Computed values

## ScTe4 (space group P4/mcc, no. 124)
DFT-r2SCAN results
calculated band gap: 0.00 eV

## CoTi2Te4 (space group C2/m)
HSEsol+SOC results
calculated band gap: 0.00 eV

## BiOsCa2O6 (space group R-3, no. 148), -1% biaxial strain in the (0001) plane
LMBJ results
calculated band gap: 1.71 eV

## Ga2Fe6N (space group P4/mmm, no. 123), +2.4% biaxial strain in the (001) plane, other dimensions held
DFT-r2SCAN results
calculated band gap: 0.00 eV

## C12H12N2Te2 (space group P-1), at 6 GPa
DFT (LDA) results
calculated band gap: 0.95 eV

## tetragonal perovskite TiBaO3, +5.4% shear strain between [100] and [001]
DFT-r2SCAN results
calculated band gap: 2.41 eV
experiment: TiBaO3 (P4mm): band gap 3.3 eV (n-type)

## NiCa3O4 (space group R-3c, no. 167)
PBEsol+DMFT results
calculated band gap: 3.30 eV

## Na2O (space group P42/mnm, no. 136)
QSGW results
calculated band gap: 4.77 eV

## anhydrous phase B (Mg14Si5O24), +1% biaxial strain in the (001) plane
DFT-r2SCAN results
calculated band gap: 5.62 eV

## ordered Sc0.5Ga0.5N (space group P3m1, no. 156), at 3 GPa
mBJ results
calculated band gap: 3.54 eV

## ordered Na0.5Li0.5TaO3 (space group R3, no. 146), R3 order with 100% unlike pairs
evGW0@r2SCAN results
calculated band gap: 5.42 eV

## C4Si (space group R3m, no. 160)
DFT-HSE06 results
calculated band gap: 2.40 eV

## Zn4Li5Ta (space group P4/mmm, no. 123)
DFT-HSE06 results
calculated band gap: 0.00 eV

## C16H11ClO (space group P1)
PBE0-1/3 results
calculated band gap: 4.33 eV

## TaSr2O4 (space group I4/mmm, no. 139), -1.5% uniaxial strain along [100]
MS2 results
calculated band gap: 0.00 eV

## Y2O3 (space group Pbcn, no. 60)
DFT (LDA) results
calculated band gap: 4.14 eV
experiment: Y2O3 (cubic, Ia-3): band gap 5.6 eV

## Cu2HgGeS4 (space group Fmm2)
DFT-HSE06 results
calculated band gap: 1.13 eV
experiment: Cu2HgGeS4 (high-temperature orthorhombic, Pmn21): band gap 1.6 eV

## ZnGaInO4 (space group R3m, no. 160), +1.5% shear strain between [11-20] and [1-100]
MGGAC results
calculated band gap: 1.95 eV
experiment: unstrained ZnGaInO4 (R-3m): band gap 3.27 eV (powder, optical gap)

## CrHfTi (space group Imma, no. 74)
HSEsol results
calculated band gap: 0.00 eV

## Pb3S2Te (space group P-3m1, no. 164), P3m1 order with 17% unlike pairs
DFT-r2SCAN results
calculated band gap: 0.64 eV

## BiEu2Sb2 (space group Immm, no. 71), at 1 GPa
DFT-r2SCAN results
calculated band gap: 0.00 eV

## C3H5AuFN (space group P21/m)
DD-RSH-CAM results
calculated band gap: 6.80 eV

## Nb2GaScO8 (space group P-1, no. 2), +3% biaxial strain in the (010) plane
r2SCAN0 results
calculated band gap: 5.60 eV

## TiMo7 (space group Cmmm), -2% biaxial strain in the (100) plane
DFT-PBEsol results
calculated band gap: 0.00 eV

## Tl4Rh3 (space group R-3m, no. 166)
HSEsol results
calculated band gap: 0.00 eV

## Mo3NbHf2 (space group R-3m, no. 166)
MVS results
calculated band gap: 0.00 eV

## Au5In2Sb2 (space group P-3m1)
WC results
calculated band gap: 0.00 eV

## ZnSn2Pb3Te6 (space group C2/m, no. 12)
DFT-HSE06 results
calculated band gap: 0.51 eV

## Sr2GeF8 (space group C2/m, no. 12)
WC results
calculated band gap: 5.21 eV

## ordered LaZnAl0.75In0.25 (space group Pm, no. 6), -2.25% uniaxial strain along [100], other dimensions held
DFT-HSE06 results
calculated band gap: 0.00 eV

## FeMnB8 (space group P2/m, no. 10)
SCAN+rVV10 results
calculated band gap: 0.00 eV

## Zn2CaO3 (space group P3m1, no. 156)
TPSS results
calculated band gap: 1.38 eV